## HfNb2WC3 in R3m
PET-OMat-S (machine-learned potential) results
remark: without LO-TO splitting
highest zone-center phonon: 662 cm-1

## Sr4Bi3SbO14 in C2/m
SevenNet-l3i5 (machine-learned potential) results
remark: without LO-TO splitting
highest zone-center phonon: 667 cm-1

## RuNiCu3Al5 in P4mm
MACE-MPA-0 (machine-learned potential) results
remark: without LO-TO splitting
highest zone-center phonon: 346 cm-1

## LaSiNbO6 in P-31c
DFT (PBEsol) results
remark: without LO-TO splitting
highest zone-center phonon: 780 cm-1

## C5H8N4O4 in Cc, at 2 GPa
SevenNet-0+D3(BJ) (machine-learned potential) results
remark: without LO-TO splitting
highest zone-center phonon: 3400 cm-1

## CdPbSeTe in P4/nmm
PET-MAD-S 1.6 (machine-learned potential) results
remark: without LO-TO splitting
highest zone-center phonon: 190 cm-1

## LaCuO2 in P63/mmc
SevenNet-0 (machine-learned potential) results
remark: without LO-TO splitting
highest zone-center phonon: 737 cm-1
observed: LaCuO2 (3-layer polytype, R-3m): highest zone-centre phonon 652 cm⁻¹ (powder, Raman)

## Sc3RuIr2Al3 in P-62m
PET-OMAD-S (machine-learned potential) results
remark: without LO-TO splitting
highest zone-center phonon: 352 cm-1

## Li2Nb2Se3S in P3m1
PET-OMAD-S (machine-learned potential) results
remark: without LO-TO splitting
highest zone-center phonon: 364 cm-1

## FeCoB2 in Imma
MACE-MPA-0 (machine-learned potential) results
remark: without LO-TO splitting
highest zone-center phonon: 792 cm-1

## SrCuGa in P63/mmc
PET-OMAD-S (machine-learned potential) results
remark: without LO-TO splitting
highest zone-center phonon: 191 cm-1

## Ba2Fe2OSe2H2 in I4/mmm
CHGNet 0.3.0 (machine-learned potential) results
remark: without LO-TO splitting
highest zone-center phonon: 748 cm-1

## ZrTiO4 in P-421m, +2% uniaxial strain along [001], other dimensions held
DFT (PBEsol) results
remark: without LO-TO splitting
highest zone-center phonon: 764 cm-1
observed: unstrained ZrTiO4 (zirconium titanate, Zr/Ti disordered, Pbcn): highest zone-centre phonon 790 cm⁻¹ (powder, Raman spectroscopy)

## MnIn12 in Im-3
SevenNet-l3i5 (machine-learned potential) results
remark: without LO-TO splitting
highest zone-center phonon: 89 cm-1

## MoNi3Cu4 in P-4m2
DFT-LDA results
remark: without LO-TO splitting
highest zone-center phonon: 284 cm-1

## Si in C2/m
DFT (PBEsol) results
remark: without LO-TO splitting
highest zone-center phonon: 532 cm-1
observed: Si (Fd-3m): highest zone-centre phonon 520 cm⁻¹ (Raman scattering)